Calculated properties

| compound | symmetry | system | theory | result | measured |
|---|---|---|---|---|---|
| Cs₂Pt₃S₂Se₂(110) surface | Fmm2 | 5.6 Å thick | DFT (PBE) | theoretical smallest valence-to-conduction band gap at the same k-point 0.269 eV | - |
| AlBP2 | C2/m | Ge substituting for P (next to 1 Al, 2 B and 1 P), 1 in 24 | rVV10 | unit-cell edge length a 11.98 Å; b 3.468 Å; unit cell dimension c 6.296 Å; average of the 4 shortest interatomic distances from the doping site 2.278 Å; lattice volume change on a per-atom basis 0.451 % | - |
| AlB2-type VB₂ | - | - | MS2 | density of states within about 0.2 eV of the Fermi energy 0.401 states/eV per atom; mean Fermi speed 4.964 10⁵ m/s | - |
| Al | Fm-3m | (111) surface, 7.0 Å film | DFT (PBE) | E_vac − E_F 3.87 eV | work function = 4.25 eV (fcc, (111) face) |
| tin lead telluride (SnPbTe₂) | P4/mmm | - | r2SCAN+rVV10 | V/N 33.0 Å3/atom | - |
| tetrataenite (NiFe) | - | (110) surface plane, 8.7 Å thick | DFT (PBE) | E_vac − E_F 4.38 eV | - |
| D03 Ta₃W | - | - | DFT (PBEsol) | density of states within about 0.4 eV of the Fermi energy 1.040 states/eV per atom | - |
| H-phase Ti₂AlN | - | neutral interstitial H, vs. pure elements, 32 atoms/cell | DFT (PBE) | E_form 0.11 eV | - |